Calculated properties

| Crystal | Space group | lab value | Method | Remark | Result |
|---|---|---|---|---|---|
| ZrFe2Si2 | I4/mmm | - | r²SCAN | - | theoretical density 6.03 g/cm³; ΔE vs. competing phases -22 meV/atom; E_coh 5.43 eV/atom; DOS(EF) 0.26 per eV per atom |
| NaGe₃P₃ | Pmc2₁, no. 26 | - | HSE | - | theoretical smallest direct gap 2.07 eV |
| Sn₈IF₃₁ | P4mm, no. 99 | - | HSE | - | theoretical SOC-corrected band gap 2.05 eV |
| ZrVGe | I4/mmm | - | r2SCAN+rVV10 | - | max. atomic moment 1.20 μ_B; Js 0.00 T; modulus of the electron spin polarization P(EF) 0.0 %; min(E_non-FM) − EFM -41 meV per magnetic atom |
| LuKBr₄ | P2/c, no. 13 | - | r²SCAN | - | net magnetization 0.0 Bohr magnetons per atom |
| doped (GeSi)(Si) layer (d = 0.5 µm, N = 2·10¹⁵ cm⁻³) | - | - | VASP (PBE) | an upper limit | log10(J_tunnel) at VBR -20 A/cm² |
| PbRh | Pm3̄m, no. 221 | PbRh (P6/mmm): formation enthalpy -33 kJ/mol (high-temperature direct synthesis calorimetry) | r2SCAN+rVV10 | - | formation energy 0.1 eV/atom |
| Rh₃NdB | Pm3̄m, no. 221 | - | r²SCAN | - | formation energy -0.7 eV/atom |